Calculated properties

Calculations on TiIr4Al (F-43m) (on the lattice of TiCo4Al) with r²SCAN yield an average nearest-neighbour interatomic distance of 2.438 Å and an average distance from the Ir site to its 6 nearest neighbors of 2.308 Å. With PBE+D3(BJ), we obtain for HfCl4 (P2/c) (+0.5% uniaxial strain along [001]) a d_max from Cl to its first coordination shell of 2.646 Å and a ⟨ε⊥⟩ of -0.130 %. Calculations on lithium hexafluoromanganate(IV) (P42/mnm) with PBEsol yield an average volume per atom of 10.2 A^3/atom. Measurements on Li2MnF6 (P-3m1) find a volume of 10.44 Å³/atom (diffraction). Calculations on wurtzite LiBr (P63mc) with PET-MAD-S 1.6 (machine-learned potential) yield an average volume per atom of 24.9 A^3/atom. In experiments on LiBr (Fm-3m), the volume is 20.81 Å³/atom (diffraction). With PBE, we obtain for the lanthanum bismuth aluminum oxide LaBiAl2O6 (R3) a formation energy per atom of -2.64 eV per atom. Calculations on the cobalt zinc oxide CoZnO2 (P-4m2) with rigid-ion Morse (force field) yield a K0 of 134 GPa. With PBE, we obtain for the lead calcium hafnium oxide PbCaHf2O6 (P4/mmm) a me* of 0.62 m₀. Calculations on SnSiC2 (P3m1) with PET-OMat-S (machine-learned potential) yield a formation energy per atom of 0.93 eV per atom. Calculations on MnAl2O4 spinel (Fd-3m) (-1.6% biaxial strain in the (001) plane) with rigid-ion Morse (force field) yield an average volume per atom of 9.7 A^3/atom. With mBJ, we obtain for CuAu-ordered Ga2PAs (+2% biaxial strain in (100), no Poisson relaxation) a theoretical energy gap of 1.48 eV. In the lab, unstrained Ga2PAs (alloy, F-43m) shows a band gap of 2.0 eV (300 K). Calculations on the barium zirconium titanium oxide Ba2ZrTiO6 (P4/mmm) (+3% biaxial strain parallel to (100)) with PBE yield an average in-plane stress (tensile positive) of 8.470 GPa. With PBEsol, we obtain for titanium monoaluminide (P4/nmm) (uniaxial [110] strain of +2%) an average volume per atom of 16.2 A^3/atom. With r²SCAN+D3(BJ), we obtain for BSbO4 (I41/amd) a formation energy per atom of -1.84 eV per atom. Calculations on In (Fm-3m) with MACE-MPA-0 (machine-learned potential) yield an average volume per atom of 27.2 A^3/atom. In experiments on In (I4/mmm), the volume is 26.14 Å³/atom (diffraction). Calculations on La2TiVO6 (P4/mmm) with PBE yield an average volume per atom of 12.2 A^3/atom. With MACE-MPA-0 (machine-learned potential), we obtain for vanadium(IV) oxide (I4/mmm) (-1% biaxial strain parallel to (100)) an energy difference ΔE with respect to the unstrained lattice of 0.724 meV atom⁻¹ and an average in-plane stress (tensile positive) of -0.443 GPa. Calculations on MoSSe (P-6m2) (-1% biaxial strain in the (0001) plane) with MACE-MPA-0+D3(BJ) (machine-learned potential) (remark: without LO-TO splitting) yield a top zone-centre optical mode of 481 cm-1. In experiments on MoSSe (Janus 2H-type monolayer, P3m1), the highest zone-centre phonon is 441 cm⁻¹ (monolayer, 298 K, Raman). With Stillinger-Weber (force field), we obtain for ZnHgSSe (R3m) (+0.5% biaxial strain parallel to (0001)) an energy difference ΔE with respect to the unstrained lattice of 0.463 meV atom⁻¹ and an average in-plane stress (tensile positive) of 0.619 GPa. With PBEsol, we obtain for Ta2WC3 (C2/m) (+2.4% uniaxial strain along [010], other dimensions held) a DOS within ~0.4 eV of EF of 0.373 states/eV per atom and an applied uniaxial stress (σ > 0 for tension) of 14.05 GPa. Calculations on spinel cadmium indium oxide with PBEsol yield a theoretical energy gap of 0.95 eV. Calculations on NbMoS2Se2 (P-6m2) (-1.5% biaxial strain in the (0001) plane) with GFN1-xTB (tight binding) yield an average volume per atom of 17.1 A^3/atom. With LDA, we obtain for 1T-PtSe2 (P-3m1) a wavenumber of the lowest-lying optical phonon at the Brillouin zone centre (negative if imaginary) of 169.9 cm-1. Calculations on SrBiCuS3 (Cmcm) with PBE (remark: doubtful: it includes the strain energy of another functional's geometry) yield a formation energy per atom of -0.89 eV per atom. Calculations on the calcium cadmium iodide CaCdI4 (P2/m) with PBE+D4 (remark: without LO-TO splitting) yield a top zone-centre optical mode of 205 cm-1. Calculations on AlBN2 (R3m) with SCAN (remark: doubtful) yield a hole effective mass (harmonic mean over directions) of 0.676 m₀. With PBEsol, we obtain for the La-Sn compound La5Sn3 (P63/mcm) (remark: doubtful: the average over energy may be far from the value at the Fermi level itself, and can even change the other way) a DOS within ~0.4 eV of EF of 1.156 states/eV per atom. Calculations on the potassium hafnium molybdenum sulfide K2HfMoS6 (P4/mmm) (pressure: 6 GPa) with LDA yield an average volume per atom of 20.7 A^3/atom. With rev-vdW-DF2, we obtain for CdPTe3 (R-3) (shear strain of +1.8% between the [1-100] and [11-20] directions) an average nearest-neighbour interatomic distance of 2.542 Å, a minimum first-shell coordination distance d_min of Te of 2.480 Å and a d_max from Te to its first coordination shell of 2.488 Å. With PBEsol, we obtain for the titanium aluminum carbide Ti5Al2C3 (R-3m) (-0.5% biaxial strain parallel to (10-10)) a DOS within ~0.2 eV of EF of 0.331 states/eV per atom, an energy difference ΔE with respect to the unstrained lattice of 0.734 meV atom⁻¹ and an average in-plane stress (tensile positive) of -1.837 GPa. With PET-OMat-S (machine-learned potential), we obtain for the cadmium mercury sulfide CdHgS2 (P-4m2) (using the CdHgSe2 cell parameters) a G_VRH of 15.20 GPa, a Young's modulus E in the Hill approximation of 37.81 GPa, a single-crystal elastic constant C11 of 49.05 GPa, a single-crystal elastic constant C12 of 6.85 GPa, a single-crystal elastic constant C13 of 17.89 GPa and a single-crystal elastic constant C33 of 38.19 GPa. With PW91, we obtain for the W-Ti compound WTi2 (I4/mmm) a DOS within ~0.2 eV of EF of 1.708 states/eV per atom and a mean Fermi speed of 2.742 10⁵ m/s. Calculations on magnesium telluride (Fm-3m) (+1% biaxial strain parallel to (001)) with WC yield an energy difference ΔE with respect to the unstrained lattice of 1.665 meV atom⁻¹ and an average in-plane stress (tensile positive) of 1.045 GPa.